Within DD-RSH-CAM, Au2Al2SSe3 [C2, no. 5] is found to have a calculated E_gap of 2.80 eV.
Within evGW@r2SCAN, MgGaAlSeSTe2 [P1, no. 1] (+1% biaxial strain in the (010) plane) is found to have a calculated E_gap of 3.44 eV.
Within HSE06 hybrid DFT, K2Li2ZrSe4 [C2/m] is found to have a calculated E_gap of 1.70 eV.
Within HSE03, Ni2B [I4/mcm, no. 140] (+2% biaxial strain in the (001) plane, other dimensions held) is found to have a calculated E_gap of 0.00 eV. Experiment gives unstrained Ni2B (I4/mcm) a band gap of 0 eV (metallic, no gap).
elpasolite Cs2LiLuCl6 was studied in DD-r2SCANH, where its calculated E_gap equals 8.54 eV.
Within HSE06 hybrid DFT, CsLaCdTe3 [Cmcm] is found to have a calculated E_gap of 2.48 eV.
Within optB88-vdW, CoAl4 [I4/mmm, no. 139] (+3.38% shear strain between [110] and [001]) is found to have a calculated E_gap of 0.00 eV.
ZnGa2STe2Se [P1] (-1.6% biaxial strain in the (100) plane) was studied in rev-vdW-DF2, where its calculated E_gap equals 0.77 eV.
GePb5C2 [R3m, no. 160] was studied in r2SCAN meta-GGA, where its calculated E_gap equals 0.00 eV.
Ba3SeO6 [R-3, no. 148] was studied in HSE06 hybrid DFT, where its calculated E_gap equals 4.82 eV.
Within GGA-PBEsol, ScHfV2P2 [I4mm, no. 107] is found to have a calculated E_gap of 0.00 eV.
YZnAsO [R-3m] was studied in HSE06 hybrid DFT, where its calculated E_gap equals 1.44 eV. As measured, YZnAsO (P4/nmm) has a band gap of 1.9 eV (optical).
Within HSE06 hybrid DFT, Y4HfRu [P4/mmm, no. 123] (on the lattice of Sc4HfRu) is found to have a calculated E_gap of 0.00 eV.
BaGe2Br6 [C2/m, no. 12] (on the lattice of PbGe2Br6) was studied in evGW0@r2SCAN, where its calculated E_gap equals 3.95 eV.
Within HSE06 hybrid DFT, TiNbRu3Ag [Amm2, no. 38] is found to have a calculated E_gap of 0.00 eV.
CsLiSnS2 [C2/m, no. 12] was studied in DD-PBE0, where its calculated E_gap equals 2.50 eV.
InAl2P2Sb [Imm2, no. 44] was studied in HSE06 hybrid DFT, where its calculated E_gap equals 1.18 eV.
MgCdZn2S4 [Cm] (+2.4% biaxial strain in the (001) plane, other dimensions held) was studied in HSE06 hybrid DFT, where its calculated E_gap equals 2.91 eV.
TlPF6 [R-3m, no. 166] was studied in GW (G0W0@r2SCAN), where its calculated E_gap equals 10.10 eV.
Within HSE03, Ag5In [R32, no. 155] is found to have a calculated E_gap of 0.00 eV.
Within HSEsol, CsAcF4 [P4/mmm, no. 123] (+1% uniaxial strain along [001]) is found to have a calculated E_gap of 7.95 eV.
Within GGA-PBEsol, Ba2Lu2O5 [P4/mmm, no. 123] (-1.5% biaxial strain in the (001) plane) is found to have a calculated E_gap of 1.98 eV.
Within r2SCAN meta-GGA, Zn2GeO4 [I-42m] (on the lattice of Zn2SiO4) is found to have a calculated E_gap of 2.73 eV. Measurements on unstrained Zn2GeO4 (R-3) find a band gap of 4.68 eV.
ZrS2 [R-3m] (+1% biaxial strain in the (0001) plane) was studied in DFT-LDA, where its calculated E_gap equals 0.73 eV. Experimentally, unstrained ZrS2 (1T octahedral layered, P-3m1) has a band gap of 1.68 eV.